According to r2SCAN+rVV10, Sn2BaP2 (space group No. 105) has an average volume per atom of 29.7 Å³ per atom.
According to r2SCAN+rVV10, MgBaTe2O7 (space group No. 40) has an average volume per atom of 13.9 Å³ per atom. When it is measured, the volume is 14.04 Å³/atom (296 K, diffraction).
At the DFT (r2SCAN) level, Ba2InSbTe5 (space group Pnma) shows an average volume per atom of 37.1 Å³ per atom. In the lab, Ba2InSbTe5 (Pnma) shows a volume of 35.34 Å³/atom (153 K, diffraction).
At the DFT (r2SCAN) level, Zr3HfN (space group No. 31) shows an average volume per atom of 19.2 Å³ per atom.
According to DFT (r2SCAN), TmPt3 (space group Pm-3m) has an average volume per atom of 16.7 Å³ per atom. In experiments on it, the volume is 16.48 Å³/atom (diffraction).
At the r2SCAN+rVV10 level, Zn4Y8Ba5O21 (space group No. 87) shows an average volume per atom of 14.1 Å³ per atom.
At the r2SCAN+rVV10 level, Rb5O2 (space group C2/m) shows an average volume per atom of 42.9 Å³ per atom.
At the r2SCANh level, CdAg2SiO4 (space group No. 82) shows an average volume per atom of 13.2 Å³ per atom.